| Crystal | Symmetry | System | Method | Remark | Result | experimental value |
|---|---|---|---|---|---|---|
| CuBS2 | I-42d | Br substituting for S, 1 in 16 | sX-LDA | doubtful: a hybrid seldom loses a moment, so this one has probably kept a false state from its start | theoretical widest gap in the density of states around EF 1.728 eV; theoretical energy of the lowest unoccupied state relative to the highest occupied state 0.000 eV; net spin magnetic moment per cell 0.000 μ_B; maximum site-projected spin moment 0.000 μ_B | CuBS2 (I-42d): optical gap = 3.61 eV (at an unstated temperature, by diffuse reflectance, on a powder) |
| As₄CdGe₂Zn | P1, no. 1 | - | r²SCAN | - | unit cell dimension a 6.978 Å; lattice parameter b 6.983 Å; c-axis lattice parameter 13.01 Å; crystallographic density Dx 5.417 g/cc; mean nearest-neighbour (NN) spacing 2.463 Å; average distance between Ge and its 4 nearest neighbours 2.446 Å | - |
| CdHgSe₈Zn₆ | P4̄2m, no. 111 | Sb_Zn (site 1 of 3), x_Sb = 8.33% | GGA-PBEsol | - | theoretical widest gap in the density of states around EF 0.511 eV; theoretical energy of the lowest unoccupied state relative to the highest occupied state 0.000 eV | - |
| F₃MoNa₃O₃ | R3, no. 146 | - | CHGNet 0.3.0 (machine-learned potential) | - | isotropic shear modulus μ (Hill approximation) 16.18 GPa; E_VRH 42.44 GPa; second-order elastic constant C11 62.13 GPa; second-order elastic constant C12 30.95 GPa; second-order elastic constant C13 25.11 GPa; second-order elastic constant C33 53.73 GPa | - |
| GaIrZr₄ | I422, no. 97 | neutral V_Ir, vs. pure elements, 24 atoms/cell | GGA-PBEsol | - | energy of formation 2.73 eV | - |
| wollastonite-type CaGeO₃ | - | Pt_Ge (site 2 of 3), sublattice concentration 1/6 | HSE06 | - | substitution energy E_sub 6.49 eV | - |
| InSc₃Zn₂ | P4/mmm, no. 123 | Nb_Sc (8-fold site), sublattice concentration 1/12 | HSE06 | - | electronic DOS in a window of about ±0.4 eV centered on the Fermi energy 0.446 states/eV per atom | - |
| CuC4NH3I | P-1 | Ag substituting for Cu, 1 in 4 | LDA | doubtful: it includes the strain energy of another functional's geometry | substitution energy E_sub 0.17 eV | - |
| AlCCrTa | P6̄m2, no. 187 | (112̄0) face, 4.5 Å thick film | GGA-PBEsol | - | vacuum work function 3.97 eV | - |
| Al₃GaIn₂P₆ | Cm, no. 8 | - | GGA-PBEsol | doubtful | average electron effective mass 0.23 mₑ | - |
| AsRhTi | F4̄3m, no. 216 | (110) face, 8.2 Å thick film | LDA | - | electron affinity 4.32 eV | - |
| FeCo2Ni | P4mm | (110) surface, 7.0 Å film | HSE06 | - | electronic DOS in a window of about ±0.2 eV centered on the Fermi energy 0.359 states/eV per atom; near-EF spin polarization -44.05 %; maximum site-projected spin moment 3.335 μ_B | - |
| B19 AuTi | Pmma, no. 51 | - | r²SCAN | - | unit cell dimension a 4.603 Å; lattice parameter b 2.975 Å; c-axis lattice parameter 4.928 Å | a = 4.632, c = 4.886 Å (orthorhombic Pmma, 300 K, x-ray diffraction, on the paper's own axes) |
| AlAs₆GaIn₄ | Pm, no. 6 | neutral Alᵢ, vs. pure elements, 24 atoms/cell | OFR2 | doubtful: it includes the strain energy of another functional's geometry | energy of formation 1.89 eV | - |
| Ni3Cu4 | I4/mmm | - | r²SCAN | - | electronic DOS in a window of about ±0.4 eV centered on the Fermi energy 0.765 states/eV per atom; near-EF spin polarization -37.70 %; maximum site-projected spin moment 0.674 μ_B | - |
| AlInSe₃ | - | neutral V_Se (next to 3 Al) in a sheet, supercell of 45 atoms | LDA | doubtful | electron affinity 5.87 eV | - |
| Pd | - | Si_Pd, sublattice concentration 1/27 | r²SCAN | - | unit cell dimension a 3.896 Å; mean dopant–neighbour distance over the 12 closest atoms 2.710 Å; ΔV_atom/V_atom -0.788 % | - |
| AlAs₂Ga₇P₆ | Cmm2, no. 35 | B_Ga (site 5 of 5), x_B = 7.14% | GW (G0W0@HSE06) | - | theoretical widest gap in the density of states around EF 1.851 eV; theoretical energy of the lowest unoccupied state relative to the highest occupied state 1.851 eV | - |
| AlInPSb | R3m, no. 160 | (112̄0) face, 10.5 Å thick film | LDA | - | theoretical band-gap energy 0.56 eV | - |
| AlIn₇ | Fm3̄m, no. 225 | Cd_In (next to 12 In), sublattice concentration 1/28 | HSE12s | doubtful | electronic DOS in a window of about ±0.4 eV centered on the Fermi energy 0.523 states/eV per atom | - |
| AsFe₅ | Cmmm, no. 65 | (010) face, 5.9 Å thick film | GGA-PBEsol | - | vacuum work function 5.24 eV | - |
| Pt₂Rh₂Ti₃ | C2/m, no. 12 | Fe_Pt, sublattice concentration 1/8 | HSE06 | - | electronic DOS in a window of about ±0.4 eV centered on the Fermi energy 0.410 states/eV per atom | - |
| Al₄Co₄RuSi | Amm2, no. 38 | - | PET-OMat-S (machine-learned potential) | - | formation energy -0.62 eV per atom | - |
| AuSbSr₂ | P4/mmm, no. 123 | neutral Auᵢ, vs. pure elements, 32 atoms/cell | MACE-MPA-0 (machine-learned potential) | - | energy of formation 0.15 eV | - |
| Fe₃MnSi₄ | R3, no. 146 | Mo_Fe, sublattice concentration 1/12 | GGA-PBEsol | - | unit cell dimension a 6.289 Å; c-axis lattice parameter 7.701 Å; mean dopant–neighbour distance over the 13 closest atoms 2.594 Å; ΔV_atom/V_atom 2.144 % | - |
| S₆Se₄Sn₄Zr | P3m1, no. 156 | N_S (site 4 of 6), sublattice concentration 1/18 | r2SCAN+D3(BJ) | - | unit cell dimension a 3.713 Å; c-axis lattice parameter 30.08 Å; mean dopant–neighbour distance over the 3 closest atoms 2.224 Å; ΔV_atom/V_atom -0.916 % | - |
| Hf₃SSe₂Te₃ | R3, no. 146 | - | LDA | doubtful: it includes the strain energy of another functional's geometry | formation energy -1.11 eV per atom | - |
| O₄PtSn | Cmmm, no. 65 | (100) face, 13.1 Å thick film | SevenNet-0 (machine-learned potential) | - | surface energy 0.86 J/m^2 | - |
| AlF₆Gd | Fm3̄m, no. 225 | - | GGA-PBEsol | - | unit cell dimension a 8.037 Å; crystallographic density Dx 3.816 g/cc; mean nearest-neighbour (NN) spacing 1.862 Å; average distance between Gd and its 6 nearest neighbours 2.206 Å | - |
| OSU | P4/nmm, no. 129 | (100) face, 3.7 Å thick film | r²SCAN | doubtful | vacuum work function 4.62 eV | - |
| CuTiZr₂ | P4/mmm, no. 123 | (110) face, 10.8 Å thick film | MS-PBEl | doubtful | electronic DOS in a window of about ±0.2 eV centered on the Fermi energy 1.266 states/eV per atom | - |
| Mo₂N₄TaW | P3̄m1, no. 164 | neutral Hᵢ, supercell of 32 atoms | GGA-PBEsol | - | electronic DOS in a window of about ±0.4 eV centered on the Fermi energy 0.352 states/eV per atom | - |